DFT results

Compound	Space group	System	Theory	Remark	Result	measured
HfGeO4	#20	-	vdW-DF-cx	doubtful	directionally averaged hole effective mass (harmonic mean) 2.671 m0	-
HfNiP	#194	-	PBEsol+DMFT	-	highest long-lived on-site d-electron moment in the paramagnetic (PM) phase 0.052 μ_B; instantaneous d-shell moment (maximum over sites) 0.984 μ_B; quasiparticle mass enhancement 1.083	-
SnTe2	#164	-	r²SCAN+SOC	-	calculated bandgap energy 0.00 eV	-
K2InScS4	#164	-	PET-MAD-S 1.6 (machine-learned potential)	-	single-crystal elastic constant C44 28.63 GPa; Poisson's ratio from the Hill-averaged bulk and shear moduli 0.243; polycrystalline longitudinal elastic wave velocity vl 5.357 km s⁻¹; isotropic aggregate VS 3.123 km s⁻¹; Debye temperature ΘD from the average sound velocity 360.1 K	-
SrCuBr4	I4/mcm	-	DFT-r2SCAN	-	formation energy per atom -1.49 eV atom⁻¹	-
Rb2NaTiOF5	#107	-	DFT-PBEsol	-	formation energy per atom -3.06 eV atom⁻¹	-
BaScAgTeSe2	#36	-	DFT-PBEsol	-	electron effective mass m* 0.66 m0	-
NbNi2In	#225	-	DFT-HSE06	-	formation energy per atom -0.23 eV atom⁻¹	-
IrGa2	#225	-	DFT-PBEsol	-	formation energy per atom -0.36 eV atom⁻¹	-
Cu3In3SiSe8	#81	at the lattice parameters of Cu3Ga3SiSe8	DFT-r2SCAN	-	calculated bandgap energy 0.92 eV	-
CrRu2Ga	#225	-	DFT (LDA)	-	density of states within about 0.2 eV of the Fermi energy 0.838 states/eV per atom; avg. Fermi velocity vF 1.941 10⁵ m/s; spin polarisation near the Fermi level 83.17 %; maximum site-projected spin moment 1.242 μ_B	-
YScAl2N4	#12	biaxially strained by +3% in the (001) plane	DFT-r2SCAN	-	calculated bandgap energy 1.18 eV	-
Sc2PdSi2	#127	-	MS0	-	formation energy per atom -0.89 eV atom⁻¹	-
NaAu3TiTe4	#215	-	DFT-PBEsol	-	formation energy per atom -0.36 eV atom⁻¹	-
AgSn2	#225	biaxially strained by -0.8% in the (111) plane	MS-B86bl	doubtful	density of states within about 0.2 eV of the Fermi energy 0.498 states/eV per atom; avg. Fermi velocity vF 10.46 10⁵ m/s	-
GaB3N4	#8	-	DFT-PBEsol	-	Vickers hardness HV from an empirical formula 32.28 GPa; polycrystalline longitudinal elastic wave velocity vl 11.35 km s⁻¹; isotropic aggregate VS 6.839 km s⁻¹; Debye temperature ΘD from the average sound velocity 1167 K	-
Ge3Si6C	#8	-	DFT-r2SCAN	-	formation energy per atom 0.20 eV atom⁻¹	-
Li2TiO3	#44	-	DFT-PBEsol	-	V/N 8.6 Å^3/atom	Li2TiO3 (C2/c): volume 8.86 Å³/atom (diffraction)
CoNiAl2	#123	-	DFT-HSE06	-	V/N 11.5 Å^3/atom	-
In2Ga2S3Se	#8	biaxially strained by +1% in the (100) plane	SevenNet-0+D3(BJ) (machine-learned potential)	-	V/N 25.1 Å^3/atom	-
InBi	#129	+0.75% shear deformation between [100] and [001]	WC	-	density of states within about 0.2 eV of the Fermi energy 0.272 states/eV per atom; avg. Fermi velocity vF 6.580 10⁵ m/s	-
ordered Si0.5Ge0.25Sn0.25	#42	uniaxial strain ε = +0.5% along [001]	DFT-PBEsol	-	V/N 25.3 Å^3/atom	-
TaVNi6	#65	uniaxial strain ε = +1% along [100]	PET-OMAD-S (machine-learned potential)	-	softest optical mode frequency at q = 0 (negative if unstable) 118.5 cm-1	-
CoGeSi	#11	-	DFT-PBEsol	-	crystal density 6.616 g/cm3; average nearest-neighbor distance ⟨dNN⟩ 2.324 Å; lattice parameter a 4.621 Å; unit-cell edge length b 3.871 Å; lattice parameter c 4.765 Å; lattice angle β of the conventional cell 109.9 deg	-
Lu2NiZn	#38	-	SevenNet-l3i5 (machine-learned potential)	-	incompressibility 67 GPa	-
ZnScIrPt	#216	-	DFT-r2SCAN	-	electron-phonon resistivity at 300 K 11.0 μΩ·cm	-
CdP2O6	P-31m	-	r²SCAN+D4	-	electron effective mass m* 0.38 m0	-
Be2Zn4S2Te3Se	#5	-	DFT-r2SCAN	-	average bond length from Se to its 4 closest atoms 2.373 Å; average bond length from Te to its 4 closest atoms 2.567 Å	-
Mg2ZnCdPt2O8	#44	uniaxial strain ε = +1% along [010]	MACE-MPA-0+D3(BJ) (machine-learned potential)	-	strain energy 0.651 meV atom⁻¹; uniaxial stress (+ tensile, − compressive) 1.806 GPa	-
Pt2Ag3	#166	-	DFT-HSE06	-	calculated bandgap energy 0.00 eV	-
Y2LuAlO	#123	under 15 GPa	DFT-HSE06	-	V/N 18.0 Å^3/atom	-
Ti3W5	#119	-	rev-vdW-DF2	-	density of states within about 0.2 eV of the Fermi energy 1.084 states/eV per atom	-